DFT results

When Cu5S2SeTe2 [#160] is calculated with PBEsol, the volume is 20 Å^3/atom.
When ZrGa2Ge [P4/mmm] is calculated with r2SCAN, the volume is 17 Å^3/atom.
When NbCoNiAl [#216] (+2% uniaxial strain parallel to [111]) is calculated with r2SCAN, the volume is 13 Å^3/atom.
When CrCo2In [I4/mmm] is calculated with SevenNet-0 (machine-learned potential), the volume is 13 Å^3/atom.
Experimentally, HfF4 (C2/c) has a volume of 11.89 Å³/atom (diffraction). We ran PBEsol on HfF4 [Fdd2] (remark: doubtful) and found that its volume is 15 Å^3/atom.
When NaCaLuH6 [#174] (ε_biax = -1.5% in the (0001) plane) is calculated with r2SCAN, the volume is 10 Å^3/atom.
We ran MS-B86bl on RhAsTe [#198] and found that its volume is 20 Å^3/atom.
We ran r2SCAN on Cs2Bi2O5 [#1] (-0.75% uniaxial strain parallel to [100]) and found that its volume is 23 Å^3/atom.